| formula | symmetry | case | method | remark | result | measured |
|---|---|---|---|---|---|---|
| KVTe₂ | R3m | - | vdW-DF2 | doubtful: it includes the strain energy of another functional's geometry | enthalpy of formation -0.61 eV atom⁻¹ | - |
| SnGeO₄ | Cmmm | - | DFT-PBE | without LO-TO splitting | highest-frequency Γ mode without LO–TO splitting 744 cm⁻¹ | - |
| Na₃SbS₄ | I4̄3m | at 0.5 GPa | PBEsol+D3(BJ) | - | calculated smallest direct gap 1.844 eV | - |
| TiVO₄ | Cmmm | -0.75% biaxial strain in the (100) plane | DFT-PBE | - | net spin moment 0.17 μ_B/atom | - |
| PbZn₂Se₃ | Immm | - | DFT-PBEsol | - | calculated density 7.341 g cm⁻³; average distance from each atom to its closest neighbor 2.640 Å; lattice parameter a 3.849 Å; cell length b 5.778 Å; unit-cell edge length c 11.69 Å; mean bond length between the Pb site and its 6 nearest neighbours 2.927 Å | - |
| CuCd2GaS4 | I-42m | -3.6% biaxial strain in the (100) plane | DFT-PBE | - | min. optical phonon freq. at Γ (imag. as negative) 58.10 cm⁻¹ | - |
| Co₃Fe | C2/m | - | DFT-PBE | - | calculated density 8.697 g cm⁻³; average distance from each atom to its closest neighbor 2.478 Å; lattice parameter a 8.303 Å; cell length b 2.511 Å; unit-cell edge length c 4.328 Å; β (conventional cell) 100.1 ° | - |
| WMo₃S₈ | Imm2 | +1% biaxial strain in the (010) plane | GFN1-xTB (tight binding) | - | harmonic mean of the directional hole effective masses 1.208 mₑ | - |
| InAl₃P₂Sb₂ | Pm | - | r2SCAN+D3(BJ) | doubtful | effective mass of electrons 0.24 mₑ | - |
| Ga8PAs6Sb | Pmm2 | -1% biaxial strain in the (001) plane | GFN1-xTB (tight binding) | - | volume per atom 24.2 Å³ per atom | - |
| Sn3Si5 | R3m | - | SevenNet-0 (machine-learned potential) | without LO-TO splitting | highest-frequency Γ mode without LO–TO splitting 414 cm⁻¹ | - |
| AlB2-type YB2 | P6/mmm | - | DFT-r2SCAN | - | bulk modulus B 167 GPa | - |
| Ga3AlN4 | P-43m | - | HSE06@PBE | - | calculated smallest direct gap 3.844 eV | Ga3AlN4 (alloy, P63mc): band gap 3.95 eV (film, 106 nm, 300 K, spectroscopic ellipsometry) |
| ScBa2NbO6 | P4/mmm | +4.5% biaxial strain in the (001) plane | DFT-PBEsol | - | strain along the (001) plane normal -2.377 % | - |
| BaFe₂TiO₆ | R3 | -1% uniaxial strain along [0001] | HSEsol | - | net spin moment 0.00 μ_B/atom | - |
| BP | R-3m | - | DFT-PBE | - | static relative permittivity 10.1 | BP (cubic, F-43m): static permittivity 11 (298 K) |